compound  symmetry  system  functional  remark  result  experiment
AlPOTe2Se  P1  -  DFT-r2SCAN  doubtful  orientationally averaged electronic relative permittivity εr,∞ 6.095; zero-frequency electronic refractive index (directional average) 2.469  -
SrLaAuS3  Cmcm  on the lattice of SrYAuS3  DFT-HSE06  without LO-TO splitting  highest-frequency Γ mode without LO–TO splitting 305 cm^-1  -
In2Ga3Al2As7  R3m  -  PET-MAD-S 1.6 (machine-learned potential)  -  shear modulus (VRH average) 34.41 GPa; Young's modulus (Voigt–Reuss–Hill average) 87.11 GPa; elastic tensor component C11 113.0 GPa; elastic tensor component C12 38.76 GPa; elastic tensor component C13 31.77 GPa; elastic tensor component C33 127.7 GPa  -
HfW2TiSi4  Pm  -  DFT (LDA)  -  DOS near EF (about ±0.2 eV) 0.352 states/eV per atom  -
HgCu2SiS2Se2  Fmm2  -  DFT-r2SCAN  -  mass per unit volume 5.751 g/cm3; mean nearest-neighbour (NN) spacing 2.282 Å; unit cell dimension a 7.926 Å; cell parameter along the b axis 7.966 Å; lattice parameter c 10.57 Å; mean bond length between the Hg site and its 4 nearest neighbours 2.642 Å  -
CoN  F-43m  at 9 GPa  DFT-r2SCAN  -  unit cell dimension a 4.171 Å; mass per unit volume 6.677 g/cm3; mean nearest-neighbour (NN) spacing 1.806 Å; smallest first-neighbour distance of nitrogen 1.806 Å; maximum distance from N to its first-shell neighbors 1.806 Å; ΔV/V -3.051 %  CoN (zinc blende, F-43m) at ambient pressure: a = 4.28 Å
Ag2Zn2AlInSe6  P1  -  TASK  doubtful  hole conductivity effective mass (directional harmonic mean) 0.951 mₑ  -
InGaTe3  Cmc2_1  -  HSE06+D3(BJ)  -  E_form -0.34 eV/atom  -
PtNiSi4  R-3m  -  DFT-PBEsol  -  bulk modulus K 160 GPa  -
Hf2NbSe2Te4  P3m1  -  HSE06+D3(BJ)  -  elastic tensor component C33 70.83 GPa; elastic tensor component C44 28.70 GPa; polycrystalline Poisson's ratio ν (Hill average) 0.172  -
SrGaH5  F-43m  on the lattice of BaGaH5  DFT-r2SCAN  -  calculated electronic band gap 3.27 eV  -
WRh5Al4  P4/mmm  -  OFR2  -  DOS near EF (about ±0.2 eV) 0.287 states/eV per atom  -
NaTlFe2S4  Cm  -  PET-OMat-S (machine-learned potential)  not the ground state  E_form -0.53 eV/atom  -
Ti3Pt2PdCu2Al  Amm2  -  DFT-PBEsol  -  Debye temperature ΘD from the average sound velocity 328.6 K  -
NiCu2Sn2  P-6m2  on the lattice of PdCu2Sn2  PET-OMat-S (machine-learned potential)  -  lowest zone-center optical phonon frequency (negative if imaginary) 69.33 cm^-1  -
Mg2ZnO3  Cc  -2.4% biaxial strain in the (001) plane  DFT-HSE06  -  calculated smallest direct gap 4.280 eV  -
YVS4  P-1  at 1 GPa  HSE06+D3  -  calculated electronic band gap 2.28 eV  -
Nb3Ni  Pm-3n  -  DFT-r2SCAN  -  DOS near EF (about ±0.2 eV) 1.058 states/eV per atom; shear modulus (VRH average) 84.21 GPa; Young's modulus (Voigt–Reuss–Hill average) 220.4 GPa; elastic tensor component C11 363.6 GPa; elastic tensor component C12 105.9 GPa; elastic tensor component C44 62.94 GPa  -
GaAlN2  P3m1  +2.4% biaxial strain in the (10-10) plane, other dimensions held  DFT-HSE06  -  calculated smallest direct gap 3.714 eV  -
Rb2MoCl4Br2  I4/mmm  -  DFT-HSE06  -  V/N 31.7 A^3/atom  -
Pd3Sn  Pmmn  -  DFT-PBEsol  -  V/N 15.7 A^3/atom  Pd3Sn (Pm-3m): volume = 15.71 Å³/atom (diffraction)
strontium telluride  Pm-3m  on the lattice of BaTe  rVV10  -  calculated electronic band gap 0.52 eV  unstrained SrTe (Fm-3m): smallest direct gap = 3.6 eV (optical spectroscopy)
Ba3Mg3AsP2H3  R3  -  SG4  -  calculated electronic band gap 1.68 eV  -
gallium vanadate  P2/c  on the lattice of GaTaO4  DFT-HSE06  -  calculated electronic band gap 2.90 eV  -